We ran r2SCAN on ordered WSi$_{1.5}$Ge$_{0.5}$ (Amm2, orthorhombic) (+1.6% biaxial strain in the (001) plane) and found that its longest distance from Si to its first shell of neighbours is 2.702 Å and its strain normal to the (001) plane is -0.532 %.
We ran PBE on HfTi4Se10 (P-3m1) (-1.2% biaxial strain in the (0001) plane) and found that its density of states within about 0.4 eV of the Fermi level is 0.302 states/eV per atom.
When α-Sn (Fd$\bar{3}$m, cubic) is calculated with PBE, the shear modulus (Hill average) is 21.02 GPa, the Young's modulus (Hill average) is 52.95 GPa, the elastic constant C11 is 56.35 GPa, the elastic constant C12 is 26.81 GPa, the elastic constant C44 is 26.64 GPa and the Poisson's ratio (Hill average) is 0.259. Measurements on Sn (Fd-3m) find a C11 of 69 GPa (semiconducting form), a C12 of 29.3 GPa (semiconducting form) and a C44 of 36.2 GPa (semiconducting form). Measurements on Sn (I41/amd) find a shear modulus of 18 GPa. Measurements on Sn (beta (white tin), I41/amd) find a Poisson's ratio of 0.33. Measurements on Sn (β, I41/amd) find a Young's modulus of 49.9 GPa (293 K).
We ran PBEsol on an isolated sheet of Hf$_2$Zr$_2$Se$_4$Te$_3$S (-2% uniaxial strain along a shortest lattice vector) and found that its energy relative to the unstrained cell is 3.242 meV/atom and its uniaxial stress, positive in tension is -1.270 N/m.
When As (Pm$\bar{3}$m, cubic) is calculated with PBE, the density of states within about 0.2 eV of the Fermi level is 0.439 states/eV per atom, the mean Fermi velocity is 15.76 10⁵ m/s, the shear modulus (Hill average) is 39.15 GPa, the Young's modulus (Hill average) is 101.0 GPa, the elastic constant C11 is 181.9 GPa and the elastic constant C12 is 29.20 GPa. Experiment gives As (R-3m) a Young's modulus of 75.8 GPa.
When HgZnSe2 (C2/m) (on the lattice of HgZnTe2) is calculated with HSE06, the theoretical band gap is 0.56 eV.
We ran optB88-vdW on the yttrium silver fluoride YAgF$_4$ (R$\bar{3}$m, rhombohedral) (on the lattice of ScAgF4) and found that its theoretical band gap is 2.27 eV.
When TaSiC2 (P63mc) is calculated with LDA, the volume is 11.9 Å³/atom.
We ran PBEsol on MoMnNi$_2$ intermetallic (Pmmm, orthorhombic) (remark: not the ground state) and found that its net moment is 0.00 μB/atom.
When the zinc tin oxide ZnSnO$_3$ (R3c, rhombohedral) is calculated with PBE, the lattice constant a is 5.350 Å, the lattice constant c is 14.22 Å, the density is 6.558 g/cm³, the mean distance to the nearest neighbour is 2.034 Å, the shortest distance from O to its first shell of neighbours is 2.023 Å and the longest distance from O to its first shell of neighbours is 2.358 Å. Experiment gives it a = 5.262, c = 14.003 Å (powder).
We ran PET-OMAD-S (machine-learned potential) on HgZnS2 (P2) (+1.2% uniaxial strain along [001]) and found that its volume is 19.8 Å³/atom.
We ran SCAN on Ge$_2$Bi$_2$Te$_5$ (R3m, rhombohedral) (remark: doubtful: it includes the strain energy of another functional's geometry) and found that its energy of formation is -0.08 eV/atom. In experiments on Ge2Bi2Te5 (P-3m1), the formation enthalpy is -210 kJ/mol (powder, 298 K, EMF of concentration cells).
When beta-BiI (+2% uniaxial strain along [100]) is calculated with PBE+D3(BJ), the energy relative to the unstrained cell is 0.660 meV/atom and the uniaxial stress, positive in tension is 0.267 GPa.
When the calcium zinc oxide Ca$_4$ZnO$_5$ (I4/mmm, tetragonal) (-3% uniaxial strain along [001]) is calculated with PBE, the volume is 13.3 Å³/atom.
We ran PBEsol on SiSn (Fm-3m) and found that its density of states within about 0.2 eV of the Fermi level is 0.519 states/eV per atom, its mean Fermi velocity is 12.89 10⁵ m/s, its shear modulus (Hill average) is 23.36 GPa, its Young's modulus (Hill average) is 63.49 GPa, its energy relative to the R-3m structure is 44.73 meV/atom and its Poisson's ratio (Hill average) is 0.359.
When ScNbO4 (P-4m2) is calculated with PBE (remark: doubtful), the mean electron mass is 0.64 m_e.
When Co$_7$Ge$_2$Si$_2$ (P3m1, trigonal) (-1% biaxial strain in the (10-10) plane) is calculated with LDA, the net moment is 0.11 μB/atom.
When the calcium nickel oxide CaNi$_4$O$_8$ (R$\bar{3}$m, rhombohedral) is calculated with PW91, the net moment is 0.13 μB/atom.
We ran PBEsol on TaRuN (P4/nmm) and found that its energy of formation is -0.69 eV/atom.
When tetragonal BaTiO$_3$ is calculated with GW (G0W0 from PBE), the theoretical band gap is 3.30 eV. As measured, it has a band gap of 3.1 eV (undoped, approximate).
We ran PBEsol on an isolated sheet of Al$_2$BN$_3$ (+1% biaxial strain in its plane) and found that its lowest optical phonon at the zone centre (negative if imaginary) is 206.5 cm⁻¹.
We ran SevenNet-0 (machine-learned potential) on GeTiO4 (I41md) and found that its volume is 10.2 Å³/atom.
When Pb$_3$S$_2$Te (P$\bar{3}$m1, trigonal) is calculated with r2SCAN, the volume is 29.2 Å³/atom.
When ordered Sn$_{0.5}$Si$_{0.5}$C (P3m1, trigonal) is calculated with LDA, the bulk modulus is 179 GPa.
When Mo3W5N8 (P-3m1) is calculated with PET-OMat-S (machine-learned potential), the lowest optical phonon at the zone centre (negative if imaginary) is -67.92 cm⁻¹.
When the osmium ruthenium boride OsRuB$_4$ (Pmm2, orthorhombic) (-2% biaxial strain in the (001) plane) is calculated with PBEsol, the longest distance from Ru to its first shell of neighbours is 2.275 Å and the strain normal to the (001) plane is 0.787 %.
We ran PBE+D3(BJ) on NbMoS$_3$Se (P3m1, trigonal) (at 3 GPa) and found that its change in volume is -4.720 %.
When beta-quartz SiO$_2$ (+1.5% uniaxial strain along [1-100]) is calculated with BKS (force field), the energy relative to the unstrained cell is 1.306 meV/atom and the uniaxial stress, positive in tension is 2.053 GPa.
We ran PET-OMAD-S (machine-learned potential) on the silver zinc indium selenide AgZn$_2$InSe$_4$ (I$\bar{4}$2m, tetragonal) and found that its shear modulus (Hill average) is 21.29 GPa, its Young's modulus (Hill average) is 56.87 GPa, its elastic constant C11 is 74.29 GPa, its elastic constant C12 is 48.73 GPa, its elastic constant C13 is 48.96 GPa and its elastic constant C33 is 76.46 GPa.
When SnSiS$_2$F$_2$ (Pmn2$_1$, orthorhombic) is calculated with rev-vdW-DF2, the volume is 20.5 Å³/atom.
When HfTiW4 (F-43m) (+3% shear strain between [001] and [110]) is calculated with PET-OMat-S (machine-learned potential), the energy relative to the unstrained cell is 5.348 meV/atom and the shear stress is 3.140 GPa.
We ran r²SCAN0 on BiSbSeTe2 (Cm) (remark: doubtful: it includes the strain energy of another functional's geometry) and found that its energy relative to the P21/m order is -1.235 meV/atom.